DFT results

When ordered MoS₀.₅Te₁.₅ (Imm2, #44) (+1% (010) biaxial strain, out-of-plane dimension fixed) is calculated with optB88-vdW (remark: doubtful: the gap is so narrow that the bands may be inverted), the effective mass of electrons is 0.66 mₑ.

We ran r2SCAN+rVV10 on SnZnO₂ (P4mm, #99) (external pressure of 1.5 GPa) and found that its theoretical band gap Eg is 0.0 eV.

When ordered Mg₀.₅Zn₀.₅O (R3̄m, #166) (uniaxially strained by +2% along [11̄00]) is calculated with PET-OMAD-S (machine-learned potential), the lowest q = 0 optical phonon frequency ν_opt (minus sign if imaginary) is 147.2 cm^-1.

We ran MEAM (force field) on Mn₂FeCo (Pmm2, #25) and found that its atomic volume is 12 Å^3/atom.

When Cu₃Co₂Ni (P4/mmm, #123) is calculated with SevenNet-l3i5 (machine-learned potential), the shear modulus (VRH average) is 63.95 GPa, the VRH Young's modulus is 171.4 GPa, the elastic modulus C11 is 295.2 GPa, the elastic modulus C12 is 95.17 GPa, the elastic modulus C13 is 156.8 GPa and the elastic modulus C33 is 203.7 GPa.

We ran GW (G0W0 from PBE) on GaAlN2 (P3m1) (+0.5% biaxial strain in the (0001) plane) and found that its theoretical band gap Eg is 4.1 eV.

When GeBi₂Sb₂Te₇ (P3̄m1, #164) (uniaxially strained by -3% along [112̄0]) is calculated with LDA, the atomic volume is 31 Å^3/atom.

When TiSiO₄ (Cmmm, #65) ((001) biaxial strain, ε = -0.5%) is calculated with HSE06, the theoretical band gap Eg is 2.7 eV.

We ran PBEsol on Co₂Pd₃Si₁₀ (I4/mmm, #139) and found that its unit-cell parameter a is 3.820 Å, its c-axis lattice parameter is 29.44 Å, its calculated density is 5.550 g/cm³, its mean nearest-neighbor separation is 2.379 Å, its shortest center-to-vertex distance in the Co coordination polyhedron is 2.287 Å and its longest Co bond length in the first coordination shell is 2.337 Å.

We ran PBE on C49 TiSi₂ (uniaxially strained by -1% along [010]) and found that its near-Fermi-level density of states (DOS, window half-width ≈ 0.2 eV) is 0.271 states/eV per atom, its strain energy Es is 0.895 meV per atom and its uniaxial stress (tension positive) is -1.746 GPa.

We ran PET-MAD-S 1.6 (machine-learned potential) on BiAs (P6₃/mmc, #194) and found that its atomic volume is 27 Å^3/atom.

We ran PBEsol on NbMoN₂ (Pmm2, #25) ((001) biaxial strain, ε = -2.4%) and found that its near-Fermi-level density of states (DOS, window half-width ≈ 0.2 eV) is 0.364 states/eV per atom, its strain energy Es is 31.59 meV per atom and its mean in-plane normal stress in the tension-positive convention is -20.80 GPa.

We ran PBEsol on Nb4C3Si (P63/mmc) (+3.6% shear strain between [0001] and [1-100]) and found that its mean nearest-neighbor separation is 2.227 Å, its shortest center-to-vertex distance in the C coordination polyhedron is 2.141 Å and its longest C bond length in the first coordination shell is 2.279 Å.

When ilmenite-type ZnSiO₃ (R3̄, #148) is calculated with MACE-MPA-0 (machine-learned potential), the E_f is -2.3 eV atom⁻¹. Experimentally, ZnSiO3 (phase not stated) has a formation enthalpy of -1260 kJ/mol, or -2.612 eV/atom (298 K).

We ran SevenNet-0 (machine-learned potential) on ordered InP₀.₂₅As₀.₇₅ (Amm2, #38) and found that its θD^el is 207.4 K.

We ran MACE-MPA-0 (machine-learned potential) on AgCuIn (Imma) and found that its atomic volume is 18 Å^3/atom.

When 2H-SiC (P63mc) (-2% biaxial strain in the (11-20) plane) is calculated with HSE06@PBE, the theoretical direct band gap is 4.899 eV. When unstrained SiC (3C, F-43m) is measured, the smallest direct gap is 6.0 eV (298 K).

When AuCl (I4/mmm) is calculated with LDA, the E_f is 0.0 eV atom⁻¹. Measurements on AuCl (I41/amd) find a formation enthalpy of -35 kJ/mol (298 K, thermochemical tables).

We ran PBE on AlNbO₄ (P4̄m2, #115) (remark: doubtful) and found that its effective mass of electrons is 0.72 mₑ.

We ran PBEsol on Hf₃NbN₄ (Pm3̄m, #221) and found that its near-Fermi-level density of states (DOS, window half-width ≈ 0.2 eV) is 0.378 states/eV per atom.

When B2 AuCd (Pm-3m) (+2.4% biaxial strain in the (001) plane) is calculated with PBE, the atomic volume is 20 Å^3/atom. Experimentally, unstrained AuCd (Pm-3m) has a volume of 18.30 Å³/atom (diffraction).

When HfWCo (Fmmm, #69) ((100) biaxial strain, ε = +0.75%) is calculated with CHGNet 0.3.0 (machine-learned potential), the atomic volume is 16 Å^3/atom.

When diamond cubic Si (Fd-3m) is calculated with PBE (remark: without LO-TO splitting), the highest phonon wavenumber at q = 0 (without LO–TO splitting) is 500 cm^-1. In experiments on it, the highest zone-centre phonon is 519.5 cm⁻¹ (diamond, Raman).

When HfTiSe4 (Cmmm) (+3% uniaxial strain along [100]) is calculated with PBEsol, the near-Fermi-level density of states (DOS, window half-width ≈ 0.2 eV) is 0.142 states/eV per atom, the strain energy Es is 8.880 meV per atom and the uniaxial stress (tension positive) is 4.037 GPa.

When tetragonal perovskite PbTiO₃ (uniaxially strained by -1.5% along [001]) is calculated with PBEsol, the hole effective mass mh* harmonically averaged over directions is 0.473 mₑ, the strain energy Es is 0.165 meV per atom and the uniaxial stress (tension positive) is -0.238 GPa.

We ran PBEsol on TaCo₂Al (P4/mmm, #123) and found that its near-Fermi-level density of states (DOS, window half-width ≈ 0.2 eV) is 0.750 states/eV per atom and its mean Fermi velocity ⟨vF⟩ is 3.606 10⁵ m/s.

We ran r2SCAN on CaB₆ (Pm3̄m, #221) (constrained to the YB₆ lattice) and found that its bulk modulus is 175 GPa. In the lab, unstrained CaB6 (Pm-3m) shows a bulk modulus of 170 GPa (powder, synchrotron XRD in a diamond anvil cell at room temperature).

We ran PBEsol on NbW₄ (C2/m, #12) and found that its near-Fermi-level density of states (DOS, window half-width ≈ 0.2 eV) is 0.404 states/eV per atom, its unscreened plasma energy averaged over polarisation directions is 7.218 eV and its (ρλ)_avg over directions is 8.894 10⁻¹⁶ Ω m².

We ran SevenNet-0 (machine-learned potential) on PbNaO₂ (P4/mmm, #123) and found that its bulk modulus is 79 GPa.

When CuGaSiO4 (Cc) is calculated with PBEsol (remark: doubtful), the hole effective mass mh* harmonically averaged over directions is 5.376 mₑ.

When Ta3V3N4 (P4mm) is calculated with PET-OMat-S (machine-learned potential) (remark: without LO-TO splitting), the highest phonon wavenumber at q = 0 (without LO–TO splitting) is 661 cm^-1.

We ran PBE+D3(BJ) on In₂PI (R3m, #160) and found that its unit-cell parameter a is 4.201 Å, its c-axis lattice parameter is 26.29 Å, its calculated density is 4.804 g/cm³, its mean nearest-neighbor separation is 2.784 Å, its shortest center-to-vertex distance in the I coordination polyhedron is 3.083 Å and its longest I bond length in the first coordination shell is 3.083 Å.